Simulation summary

CHGNet 0.3.0 (machine-learned potential) gives GeSi2N4 (R3m) (at 5 GPa) a volume of 8.9 Å³ per atom.
GGA-PBE gives LiPdO6Cl (P312, no. 149) a B_0 of 72 GPa.
r²SCAN predicts that Co (Fm-3m, no. 225) (at 5 GPa) has a total magnetic moment per atom of 1.81 μB per atom. Experiment gives Co (close-packed cubic, Fm-3m) at ambient pressure a saturation moment per atom of 1.7 μB.
MACE-MPA-0 (machine-learned potential) gives SrSi2 (P-3m1, no. 164) a B_0 of 65 GPa. Experimentally, SrSi2 (SrSi2 type, P4332) has a bulk modulus of 50.3 GPa.
rSCAN predicts that MgGeO2 (Cmc2_1, no. 36) (remark: doubtful: it includes the strain energy of another functional's geometry) has a heat of formation of -1.89 eV per atom.
PET-MAD-S 1.6 (machine-learned potential) gives TiSi2C3 (P3m1) a volume of 10.9 Å³ per atom.
r²SCAN predicts that La2TiMnO6 (P4/mmm, no. 123) has a DOS near E_F (about ±0.2 eV) of 0.296 states/eV per atom, a spin polarization near E_F of -23.39 % and a largest local spin magnetic moment μ_spin of 3.799 μ_B.
GGA-PBEsol gives fergusonite LaNbO4 (C2/c, no. 15) (-1.5% biaxial strain in the (001) plane) a distance from oxygen to the furthest atom in its first coordination sphere of 1.941 angstrom and a strain perpendicular to the (001) plane of 1.387 %.
PET-OMat-S+D3(BJ) (machine-learned potential) gives TiZrS2Se2 (P3m1) a volume of 21.3 Å³ per atom.
r²SCAN predicts that WC-type NbN (P-6m2) has a DOS near E_F (about ±0.2 eV) of 0.090 states/eV per atom.
MEAM (force field) predicts that Ti (Fm-3m, no. 225) has a volume of 17.4 Å³ per atom. In the lab, Ti (P63/mmc) shows a volume of 17.64 Å³/atom (diffraction).
SevenNet-l3i5 (machine-learned potential) gives Fe6PtGe (P4/mmm, no. 123) (remark: doubtful: it relaxed to a cell whose proportions differ from the given one's by over 8%) a volume of 12.8 Å³ per atom.
PET-OMat-S (machine-learned potential) predicts that Ni2Cu3 (C2/m, no. 12) (-1.2% biaxial strain in the (001) plane) has a volume of 11.2 Å³ per atom.
GGA-PBEsol predicts that cubic LaAlO3 (+3% biaxial strain in the (110) plane, other dimensions held) has a ⟨d_NN⟩ of 2.070 angstrom, a shortest La–neighbor distance in the first coordination shell of 2.667 angstrom and a distance from lanthanum to the furthest atom in its first coordination sphere of 2.747 angstrom.
RPBE predicts that NaLiTaNbO6 (R3, no. 146) has an effective mass of electrons of 1.36 m_0.
r²SCAN predicts that MgZnO2 (Pmc21) has a calculated E_g of 2.65 eV. When Mg0.5Zn0.5O (alloy) is measured, the band gap is 4.5 eV (film, metastable solid solution).
rSCAN gives a 2D form of HfNI (+2% biaxial strain in its plane) an E_vac − E_VBM of 5.56 eV.
MACE-MPA-0+D3(BJ) (machine-learned potential) gives MnSe (Cmc2_1, no. 36) (-2% uniaxial strain along [010]) a volume of 25.2 Å³ per atom. Experimentally, unstrained MnSe (P63mc) has a volume of 24.70 Å³/atom (diffraction).
PET-OMat-S (machine-learned potential) gives Cu2SSe (P3m1) (+1.5% biaxial strain in the (0001) plane) a volume of 19.0 Å³ per atom.
PET-OMAD-S+D3(BJ) (machine-learned potential) predicts that HfZrSn2S8 (P3m1, no. 156) (remark: without LO-TO splitting) has a highest-frequency Γ mode without LO–TO splitting of 360 1/cm.
GGA-PBEsol predicts that GeZrTi2O8 (Imm2, no. 44) has a hole conductivity effective mass (directional harmonic mean) of 2.059 m_0.
LAK predicts that B20 NiSi (P213) (remark: doubtful: it includes the strain energy of another functional's geometry) has a heat of formation of -0.25 eV per atom. Experimentally, NiSi (Pnma) has a formation enthalpy of -20.5 kcal/mol (298 K).
DFT-LDA predicts that BeCdZnS3 (P3m1, no. 156) has a calculated E_g of 1.50 eV.
rSCAN gives TiWCu2 (P4mm, no. 99) a DOS near E_F (about ±0.2 eV) of 1.082 states/eV per atom and a mean Fermi speed of 2.258 10⁵ m/s.